{"compound": "A15 trimolybdenum silicide", "space_group": "Pm-3n, #223", "system": "(001)-plane biaxial strain: +1.5%", "method": "r2SCAN", "mean atomic volume [Å^3/atom]": 14.9, "experiment": "unstrained Mo3Si (Pm-3n): volume 14.61 Å³/atom (diffraction)"}
{"compound": "NaO2Cl", "space_group": "Cmcm, #63", "method": "PBEsol", "polycrystalline transverse sound velocity [km/s]": 1.955, "Debye temperature from elastic constants [K]": 264.7}
{"compound": "TaNbNi2Si2", "space_group": "Pmn2_1, #31", "system": "external pressure of 16 GPa", "method": "vdW-DF-cx", "electronic density of states near the Fermi level (within about 0.4 eV) [states/eV per atom]": 0.556}
{"compound": "MnPd", "space_group": "P4/mmm", "system": "at 3 GPa", "method": "PBEsol+SOC", "remark": "not the ground state", "calculated Eg [eV]": 0.00}
{"compound": "Ta2WGe2", "space_group": "P4/mbm, #127", "system": "(001)-plane biaxial strain: -3%", "method": "r²SCAN+SOC", "mean atomic volume [Å^3/atom]": 15.6}
{"compound": "VW3S4Se4", "space_group": "Imm2, #44", "method": "GFN1-xTB (tight binding)", "calculated Eg [eV]": 0.00}
{"compound": "CsMnBr3", "space_group": "Pm-3m", "method": "PET-OMat-S (machine-learned potential)", "mean atomic volume [Å^3/atom]": 32.3, "experiment": "CsMnBr3 (P63/mmc): volume 32.76 Å³/atom (diffraction)"}
{"compound": "Sc3AlSe3S3", "space_group": "R3, #146", "method": "MS0", "remark": "doubtful: it includes the strain energy of another functional's geometry", "ΔEf [eV/atom]": -1.68}
{"compound": "VSn2O6", "space_group": "P4_2/mnm, #136", "method": "PBEsol", "remark": "not the ground state", "total magnetic moment per atom [Bohr magnetons per atom]": 0.11}
{"compound": "HfMo2Si3C6", "space_group": "P3m1, #156", "method": "HSE06", "calculated Eg [eV]": 0.00}
{"compound": "ScTiRu6B", "space_group": "P42/mmc", "method": "SevenNet-0 (machine-learned potential)", "incompressibility [GPa]": 225}
{"compound": "C6H2Br2N2O", "space_group": "P2_12_12_1, #19", "method": "LDA", "remark": "doubtful", "mh* (harmonic average over directions) [m₀]": 5.627}
{"compound": "FeS6F2", "space_group": "P-1, #2", "system": "ferromagnetic (100) planes stacked antiferromagnetically", "method": "LDA", "remark": "doubtful: it includes the strain energy of another functional's geometry", "ΔE relative to the FM-initialized calculation [meV per Fe atom]": -30.97}
{"compound": "CoPtPd2Si5", "space_group": "P3m1, #156", "system": "+3% strain along the [0001] axis, no transverse cell relaxation", "method": "r²SCAN+SOC", "electronic density of states near the Fermi level (within about 0.2 eV) [states/eV per atom]": 0.353, "elastic strain energy [meV per atom]": 8.294, "stress along the uniaxial loading direction (positive for tension) [GPa]": 5.604}
{"compound": "TiCr2S6", "space_group": "C2/m, #12", "system": "uniaxially strained by -0.75% along [010]", "method": "r²SCAN+rVV10", "electronic density of states near the Fermi level (within about 0.2 eV) [states/eV per atom]": 0.390, "spin polarization around the Fermi energy [%]": 53.43, "largest atomic spin magnetic moment [μ_B]": 2.523, "elastic strain energy [meV per atom]": 0.357, "stress along the uniaxial loading direction (positive for tension) [GPa]": -0.865}
{"compound": "MgWO4", "space_group": "I41/a", "method": "HSE06", "ΔEf [eV/atom]": -2.34, "experiment": "MgWO4 (P2/c): formation enthalpy -345.2 kcal/mol (298 K)"}